1. Mg2NbO6Sc (R3, No. 146), Sn-on-Nb substitution, 1-in-4 replacement: DFT-r2SCAN lattice parameter a 5.212 Å, length of lattice vector c 14.08 Å, average distance from the dopant site to its 6 nearest neighbors 2.071 Å, change in cell volume per atom 0.626 %
2. HfNiPt2Si4 (Pm, No. 6): DFT-r2SCAN lattice parameter a 5.417 Å, lattice parameter b 3.706 Å, length of lattice vector c 5.944 Å
3. CaIn6Pd (P4/mmm, No. 123): DFT-r2SCAN (remark: doubtful: the k-mesh, or the interpolation on it, may be too coarse) lattice parameter a 4.628 Å, length of lattice vector c 9.480 Å
4. ferroelectric orthorhombic hafnium dioxide, Pb-on-Hf substitution, 1-in-8 replacement: DFT-r2SCAN lattice parameter a 5.283 Å, lattice parameter b 5.054 Å, length of lattice vector c 5.093 Å, average distance from the dopant site to its 7 nearest neighbors 2.225 Å, change in cell volume per atom 1.834 %
5. Y6RuGa2 (P31m): DFT-r2SCAN lattice parameter a 7.823 Å, length of lattice vector c 4.358 Å
6. As4GaIn5Sb2 (P3m1, No. 156), Si-on-As substitution (site 1 of 4), 1-in-12 replacement: DFT-r2SCAN lattice parameter a 4.362 Å, length of lattice vector c 21.57 Å, average distance from the dopant site to its 4 nearest neighbors 2.578 Å, change in cell volume per atom -0.404 %
7. chalcopyrite silver aluminum disulfide (I-42d, No. 122), Sc-on-Ag substitution, 1-in-8 replacement: DFT-r2SCAN lattice parameter a 5.752 Å, length of lattice vector c 10.35 Å, average distance from the dopant site to its 4 nearest neighbors 2.574 Å, change in cell volume per atom 0.835 %
8. Al3Ga5Sb8 (Cm, No. 8): DFT-r2SCAN lattice parameter a 7.536 Å, lattice parameter b 4.351 Å, length of lattice vector c 28.49 Å
9. HfS3 (hafnium trisulphide) (P21/m, No. 11), Mg-on-Hf substitution, 25% Mg doping: HSE06+D3 lattice parameter a 5.123 Å, lattice parameter b 3.590 Å, length of lattice vector c 9.438 Å
10. Al4Ni5Sc (P4/mmm, No. 123), Mn-on-Ni substitution (14-fold site), 1-in-20 replacement: DFT-r2SCAN lattice parameter a 2.887 Å, length of lattice vector c 14.96 Å, average distance from the dopant site to its 14 nearest neighbors 2.649 Å, change in cell volume per atom 0.046 %
11. Pt7Cu5 (P4mm): DFT-r2SCAN lattice parameter a 2.756 Å, length of lattice vector c 21.71 Å
12. CaPtSb (Pnma, No. 62), Bi-on-Sb substitution, 1-in-8 replacement: DFT-r2SCAN lattice parameter a 7.407 Å, lattice parameter b 4.604 Å, length of lattice vector c 7.932 Å, average distance from the dopant site to its 4 nearest neighbors 2.819 Å, change in cell volume per atom 0.907 %
13. Ni5Si3 (P63/mcm, No. 193), Al-on-Ni substitution (8-fold site), 1-in-20 replacement: DFT-r2SCAN lattice parameter a 6.698 Å, length of lattice vector c 4.689 Å, average distance from the dopant site to its 8 nearest neighbors 2.477 Å, change in cell volume per atom 2.432 %
14. MoSe4Te4W3 (P-6m2, No. 187), Ta-on-Mo substitution, 1-in-4 replacement: r²SCAN+rVV10 lattice parameter a 3.432 Å, length of lattice vector c 27.21 Å, average distance from the dopant site to its 6 nearest neighbors 2.577 Å, change in cell volume per atom 0.222 %
15. In4AlP3As2 (Imm2): DFT-HSE06 lattice parameter a 4.157 Å, lattice parameter b 20.85 Å, length of lattice vector c 5.892 Å, mass per unit volume 4.741 g/cm³, average nearest-neighbor distance 2.506 Å, average distance from As to its 4 nearest neighbors 2.581 Å
16. NiPtTa4, (101) film, around 8 Å in thickness: DFT-PBEsol lattice parameter a 6.251 Å, lattice parameter b 8.005 Å, average nearest-neighbor distance 2.540 Å, out-of-plane distance between the outermost atoms 6.289 Å
17. Au7Sb3 (P-1, No. 2): DFT-PBEsol lattice parameter a 3.775 Å, lattice parameter b 5.674 Å, length of lattice vector c 9.855 Å
18. InCoSb (F-43m): DFT-r2SCAN lattice parameter a 6.147 Å
19. BaCaGa2Zn2 (P-3m1, No. 164): DFT-r2SCAN lattice parameter a 4.575 Å, length of lattice vector c 8.008 Å
20. AsAuBi2 (R3m, No. 160), Sn-on-Bi substitution (site 1 of 2), 25% Sn doping: DFT-r2SCAN lattice parameter a 3.994 Å, length of lattice vector c 22.44 Å, average distance from the dopant site to its 6 nearest neighbors 2.852 Å, change in cell volume per atom -1.774 %
21. β-CoHO2: DFT-r2SCAN lattice parameter a 2.848 Å, length of lattice vector c 12.92 Å, mass per unit volume 5.049 g/cm³, average nearest-neighbor distance 1.374 Å, minimum nearest-neighbour distance 1.199 Å [measured: a = 2.85, c = 13.18 Å (3-layer polytype, powder XRD), density 4.92 g/cm³ (NaHF2 type, X-ray density, X-ray powder diffraction)]
22. Au2Y (I4/mmm, No. 139): DFT-r2SCAN lattice parameter a 3.729 Å, length of lattice vector c 9.006 Å, mass per unit volume 12.80 g/cm³, average nearest-neighbor distance 2.989 Å, minimum nearest-neighbour distance 2.976 Å [measured: a = 3.691, c = 8.959 Å (MoSi2 type)]
23. Ge11Sn (P-4m2, No. 115): DFT-r2SCAN lattice parameter a 4.068 Å, length of lattice vector c 17.27 Å
24. LaNaO8S2 (P-1, No. 2), Eu-on-La substitution, 1-in-4 replacement: DFT-PBEsol lattice parameter a 6.394 Å, lattice parameter b 6.708 Å, length of lattice vector c 7.069 Å, average distance from the dopant site to its 10 nearest neighbors 2.543 Å, change in cell volume per atom -1.114 %